DFT results

LaCo₂As₂ [I4/mmm] by DFT (PBE) → magnetic moment per atom 0.33 μB per atom [experimental value: net moment = 0.176 μB/atom (with 1.98 Co atoms per formula unit, at 10 K, from the magnetisation in a field, on a polycrystal)]
β-Mn2V2O7 [C2/m], +1.5% uniaxial strain along [100] by DFT (PBE) → magnetic moment per atom 0.91 μB per atom
CuInO₂ [P6̄m2] by PW91 → magnetic moment per atom 0.07 μB per atom
LiCuMn₄S₈ [F4̄3m], at the lattice parameters of LiCuTi₄S₈ by DFT (PBE) → magnetic moment per atom 0.85 μB per atom
Heusler Co₂MnGa by DFT-LDA → magnetic moment per atom 1.01 μB per atom [experimental value: saturation moment per atom = 1.012 μB (L21 full Heusler (Cu2MnAl type), magnetometry)]
cubic perovskite RbMnF₃ by TPSS → magnetic moment per atom 0.00 μB per atom
Fe5SbO8 [C2] by r2SCAN meta-GGA → magnetic moment per atom 0.01 μB per atom
Mn₂SeTe [P6̄m2], ε_biax = +0.8% in the (0001) plane by rev-vdW-DF2 → magnetic moment per atom 0.00 μB per atom
MnFePtNi [Pmmm], -1% biaxial strain in the (100) plane by revPBE (remark: not the ground state) → magnetic moment per atom 1.55 μB per atom
YBaCuFeO5 [P4mm] by r2SCAN meta-GGA → magnetic moment per atom 0.53 μB per atom
MoCoSiGe [Pmm2], on the lattice of MoRuSiGe by DFT (PBEsol) → magnetic moment per atom 0.03 μB per atom
CoIr3Ni2Si3 [P3m1] by DFT-LDA → magnetic moment per atom 0.13 μB per atom
MnFeNi6 [Fm-3m] by DFT-LDA → magnetic moment per atom 1.17 μB per atom
brucite-type H₂CoO₂ by optB88-vdW → magnetic moment per atom 0.60 μB per atom
SrFe₃Ti₄O₁₂ [Im3̄] by PBE+U → magnetic moment per atom 0.60 μB per atom
EuMnO₂ [R3̄m], ε_biax = +2% in the (0001) plane by DFT (PBE) (remark: not the ground state) → magnetic moment per atom 2.87 μB per atom
NaLaMnO₄ [P4/nmm] by PBE+U → magnetic moment per atom 0.43 μB per atom
MoSn₂S₆ [C2/m], ε_biax = -2.4% in the (001) plane by rev-vdW-DF2 → magnetic moment per atom 0.08 μB per atom
Be₃CuO₄ [Amm2] by HSEsol → magnetic moment per atom 0.12 μB per atom
Co2RhNiP2 [P-62m], +2% uniaxial strain along [0001] by DFT (PBEsol) → magnetic moment per atom 0.17 μB per atom
MnCoSb₂As₂ [Pm] by DFT-LDA → magnetic moment per atom 0.13 μB per atom
LaFe₃Sn₂ [P6/mmm], ε_biax = +0.8% in the (0001) plane by DFT (PBE) → magnetic moment per atom 1.02 μB per atom
Pb2FeMoO6 [C2/m] by PBE+U → magnetic moment per atom 0.40 μB per atom
Co₃In₂ [R3̄m] by DFT (PBEsol) → magnetic moment per atom 0.75 μB per atom